tetragonal intermetallic MnAu<sub>9</sub>Cu<sub>2</sub> in P4/mmm by PET-OMat-S (machine-learned potential) -> atomic volume 16.8 Å3/atom
TiSn2S3Se3 in R3, -2% uniaxial strain along [11-20] by PET-OMat-S+D3(BJ) (machine-learned potential) -> atomic volume 22.8 Å3/atom
W3FeCo4 in I4/mmm by PBEsol -> atomic volume 12.1 Å3/atom
monoclinic lithium tin telluride (Li<sub>2</sub>SnTe<sub>3</sub>) in Cc by r2SCAN -> atomic volume 32.8 Å3/atom
CsCl-type LaIn in Pm-3m by r2SCAN -> atomic volume 31.0 Å3/atom
KInSe2 in I-42d by PBEsol -> atomic volume 32.0 Å3/atom [experiment: KInSe2 (C2/c): volume 31.17 Å³/atom (diffraction)]
tetragonal F2 Ga1 H4 Lu1 in I4/mmm by SevenNet-0 (machine-learned potential) -> atomic volume 14.5 Å3/atom
tetragonal intermetallic Ti<sub>3</sub>VRu<sub>4</sub> in P4/mmm by MACE-MPA-0 (machine-learned potential) -> atomic volume 14.3 Å3/atom
orthorhombic intermetallic CoCu<sub>2</sub>Al<sub>2</sub> in Imm2 by PET-OMat-S (machine-learned potential) -> atomic volume 12.7 Å3/atom
orthorhombic zirconium cadmium carbide (Zr<sub>3</sub>CdC) in Cmcm by PBEsol -> atomic volume 18.4 Å3/atom
cubic intermetallic TiRuRhTl in F-43m by r2SCAN -> atomic volume 15.9 Å3/atom
tetragonal intermetallic Sr<sub>4</sub>CaZn in P4/mmm, (001) in-plane biaxial strain of -1.2% by PET-MAD-S 1.6 (machine-learned potential) -> atomic volume 43.7 Å3/atom
orthorhombic As1 Cu3 Te4 in Pmn2<sub>1</sub>, (001) in-plane biaxial strain of -1.5% by PET-OMat-S (machine-learned potential) -> atomic volume 26.7 Å3/atom
PbSiN2 in I-42d by PBEsol+D3(BJ) -> atomic volume 13.3 Å3/atom
I6In2LaNa in R3, no. 146 by optPBE-vdW -> atomic volume 45.9 Å3/atom
rock-salt GaN in Fm-3m, -0.75% biaxial strain in the (110) plane by r²SCAN+rVV10 -> atomic volume 9.2 Å3/atom [experiment: unstrained GaN (P63mc): volume 11.52 Å³/atom (diffraction)]
Ag2SiSe3 in Cc, at 1.5 GPa by PBEsol -> atomic volume 21.9 Å3/atom
tetragonal intermetallic NbW<sub>4</sub>Mo<sub>5</sub> in P4/mmm by MACE-MPA-0 (machine-learned potential) -> atomic volume 16.1 Å3/atom
crystalline borazine (BNH<sub>2</sub>), pressurized to 1 GPa by r²SCAN+D3(BJ) -> atomic volume 8.4 Å3/atom [experiment: BNH2 (P43212) at ambient pressure: volume 10.14 Å³/atom (diffraction)]
monoclinic Ga2 Li2 S6 Si1 in Cc by SevenNet-0 (machine-learned potential) -> atomic volume 21.5 Å3/atom
tetragonal lutetium bismuth oxide (Lu<sub>2</sub>BiO<sub>2</sub>) in I4/mmm, pressurized to 16 GPa by r2SCAN -> atomic volume 16.5 Å3/atom
Ba2In7Sn in P-4m2, at 0.5 GPa by PET-OMat-S (machine-learned potential) -> atomic volume 31.2 Å3/atom
monoclinic Fe1 S2 Sc4 Se1 in P2/m by SevenNet-l3i5 (machine-learned potential) -> atomic volume 18.8 Å3/atom
Ta8Ru in I4/mmm, -1.5% biaxial strain in the (100) plane by PET-OMAD-S (machine-learned potential) -> atomic volume 16.9 Å3/atom